Simulation summary

Task: estimate the r²SCAN result for AlAgCaF6 [P-31c].
Answer: elastic constant (C11) 116 GPa, elastic constant (C12) 78.1 GPa, elastic constant (C13) 36.9 GPa, elastic constant (C33) 38.3 GPa, elastic constant (C44) 14.5 GPa and elastic constant (C15) 4.9 GPa

Q: What does r²SCAN give for Ba2YbCmO6 [Fm-3m]?
A: The net moment is 4 μB per formula unit and the magnetisation is 0.29 T.

Task: estimate the r²SCAN result for Pt2Ge3 [Pnma].
Answer: energy of formation -0.41 eV/atom

Q: What does GW (G₀W₀@r²SCAN) give for chalcopyrite-ordered In0.5Ga0.5As?
A: The theoretical band gap is 0.86 eV.
Experimentally, In0.5Ga0.5As (alloy, F-43m) has a band gap of 0.81 eV.

Task: estimate the r²SCAN result for In2MgBa8 [Immm].
Answer: plasma frequency 1.49 eV, rms Fermi velocity 2.51 ×10⁵ m/s, resistivity times mean free path 59.0 ×10⁻¹⁶ Ω m², lowest plasma frequency 1.24 eV, highest plasma frequency 1.67 eV and resistivity times mean free path along best axis 47.9 ×10⁻¹⁶ Ω m²

Q: What does r²SCAN give for Ba2CuAu3Ge4 [P-4m2] (remark: metallic, and in good metals electrons carry most of the heat)?
A: The bulk over shear modulus is 2.41, the longitudinal sound speed is 3.55 km/s, the transverse sound speed is 1.83 km/s, the mean sound speed is 2.05 km/s, the Debye temperature is 218 K and the minimum lattice thermal conductivity is 0.51 W/(m K).

Task: estimate the HSE06 result for BiK2SbS4 [P2/m].
Answer: theoretical least direct gap 2.07 eV, theoretical band gap with spin-orbit coupling 1.33 eV and theoretical least direct gap with spin-orbit coupling 1.76 eV

Task: estimate the r²SCAN result for Zn4Cu4Pt [I4/mmm].
Answer: states at the Fermi level 0.31 per eV per atom

Q: What does r²SCAN give for In3PdSr3Ge2 [P-62m]?
A: The volume is 25.6 Å³/atom.

Task: estimate the HSE06 result for FeNi2O4 [Fd-3m].
Answer: theoretical band gap 0.00 eV

Task: estimate the r²SCAN result for ZrTmSb [I4/mmm].
Answer: volume 24.7 Å³/atom

Q: What does r²SCAN+U give for Cr5KO8 [C2/m]?
A: The electron mass (along c) is 2.6 m_e, the electron mass (along b) is 4.5 m_e and the electron mass (normal to the bc plane) is 22 m_e.

Q: What does r²SCAN give for Sc5Si2As [I4/mcm]?
A: The mean Bader basin volume (Sc) is 13.3 Å³, the mean Bader basin volume (Si) is 27.4 Å³ and the mean Bader basin volume (As) is 32.9 Å³.

Task: estimate the r²SCAN result for InIr2Mg4Si [P-6m2].
Answer: unscreened plasma energy of free electrons 4.86 eV, least unscreened plasma energy over polarisations 2.85 eV, lowest plasmon 14.49 eV, plasmonic quality −ε1/ε2 at 633 nm 0.15, sunlight absorbed by an opaque piece 46 % and daylight through a 10 nm film 37 %

Q: What does r²SCAN+U give for Fe2O3 [Pna21]?
A: The mean Bader charge (Fe) is 1.90 e and the mean Bader charge (O) is -1.26 e.

Task: estimate the r²SCAN+U result for V5CuO12 [C2].
Answer: bulk modulus 72 GPa

Q: What does r²SCAN+rVV10 shifted to the HSE06 gap give for P5N6H5Cl8O2 [P-1]?
A: The refractive index at 589 nm (at 27° from c) is 1.69, the refractive index at 589 nm (at 28° from a) is 1.69 and the refractive index at 589 nm (at 33° from b) is 1.73.

Q: What does r²SCAN+U give for PuZnKBr6 [P-31c]?
A: The volume is 35.1 Å³/atom.

Q: What does r²SCAN+U+rVV10 give for FeAg2Rb3Cl9 [P-3m1]?
A: The plasma frequency is 1.06 eV, the rms Fermi velocity is 3.21 ×10⁵ m/s, the resistivity times mean free path is 151 ×10⁻¹⁶ Ω m², the lowest plasma frequency is 0.82 eV, the highest plasma frequency is 1.16 eV and the resistivity times mean free path along best axis is 130 ×10⁻¹⁶ Ω m².

Q: What does r²SCAN give for ZnMg3Li [Cmcm]?
A: The interband ε2 (0.5 eV) is 54, the interband ε2 (0.75 eV) is 30, the interband ε2 (1 eV) is 29, the interband ε2 (1.25 eV) is 34, the interband ε2 (1.5 eV) is 47 and the interband ε2 (2 eV) is 33.

Task: estimate the r²SCAN+U result for Sr2CoP2O8 [P21/c].
Answer: volume 13.5 Å³/atom
In experiments on it, the volume is 13.48 Å³/atom (diffraction).

Task: estimate the r²SCAN result for Rh3Nb2Ca [P4/mmm].
Answer: mean Bader charge (Ca) 1.29 e, mean Bader charge (Nb) 1.28 e and mean Bader charge (Rh) -1.28 e

Q: What does r²SCAN give for MnY4S7 [Cm]?
A: The elastic constant (C11) is 123 GPa, the elastic constant (C12) is 44.5 GPa, the elastic constant (C13) is 56.1 GPa, the elastic constant (C22) is 161 GPa, the elastic constant (C23) is 46.5 GPa and the elastic constant (C33) is 121 GPa.

Q: What does r²SCAN+rVV10 give for La4SI5 [C2/m]?
A: The band centre from the Fermi level (filled shells, I 5p) is -4.67 eV.